MACE-MPA-0 (machine-learned potential) gives CuPt-ordered Ga0.5Al0.5As (-3% uniaxial strain along [0001]) an energy relative to the unstrained cell of 7.985 meV/atom and a uniaxial stress, positive in tension of -3.599 GPa.
r²SCAN gives Ba4V2O9 (P6_3/m) a largest spin moment on one atom of 0.000 μB.
GGA-PBEsol gives Li2TlPb (Fm-3m) (on the lattice of Li2CdPb) a bulk modulus of 55 GPa.
As measured, SbSBr (Pnma) has a = 8.2, b = 3.95, c = 9.7 Å (diffraction, on the paper's own axes). As measured, unstrained SbSBr (Pnma) has a density of 4.94 g/cm³ (298 K, X-ray). PBE+D3(BJ) gives SbSBr (Pnma) (+2.25% biaxial strain in the (001) plane) a lattice constant a of 8.365 Å, a lattice constant b of 4.018 Å, a lattice constant c of 9.517 Å, a density of 4.853 g/cm³, a mean distance to the nearest neighbour of 2.648 Å and a shortest distance from Sb to its first shell of neighbours of 2.504 Å.
GGA-PBE predicts that In5AlN6 (P3m1) (-1.5% biaxial strain in the (0001) plane) has a lattice constant a of 3.445 Å, a lattice constant c of 17.25 Å, a density of 6.416 g/cm³, a mean distance to the nearest neighbour of 2.091 Å, a shortest distance from Al to its first shell of neighbours of 1.880 Å and a longest distance from Al to its first shell of neighbours of 2.056 Å.
GGA-PBEsol gives Ca2OI2 (Cmmm) a formation energy of -2.02 eV per atom.
GGA-PBEsol gives a 2D form of BiSbTe3 (-3% biaxial strain in its plane) an electron effective mass of 0.11 electron masses.
PET-OMat-S+D3(BJ) (machine-learned potential) gives a sheet of GaS a mean in-plane Young's modulus of the sheet of 79.47 N/m.
GGA-PBEsol predicts that manganese selenide (P6_3/mmc) (remark: not the ground state) has a density of states within about 0.2 eV of the Fermi level of 0.747 states/eV per atom, a mean Fermi velocity of 3.902 10⁵ m/s, a spin polarisation near the Fermi level of -4.87 % and a largest spin moment on one atom of 3.652 μB.
Experiment gives unstrained HfPtSi (Pnma) a volume of 15.91 Å³/atom (diffraction). PET-OMAD-S (machine-learned potential) gives HfPtSi (Pnma) (+2% biaxial strain in the (001) plane) a volume of 16.2 Å³ per atom.
r²SCAN gives KCoGeO4 (Pna21) a magnetic moment of 0.00 μB per atom.
r2SCAN+rVV10 gives ordered PtS1.4Se0.6 (P3m1) (P3m1 order with 30% unlike pairs) (remark: doubtful: it includes the strain energy of another functional's geometry) a formation energy of -0.48 eV per atom.